Formula & Space group & System & Theory & Volume [A^3/atom] & measured \\
\hline
orthorhombic WAlO4 & Cmmm & (001) plane strained biaxially by -0.75% & DFT (PBEsol) & 10 & unstrained WAlO4 (C2/m): volume = 9.78 Å³/atom (diffraction) \\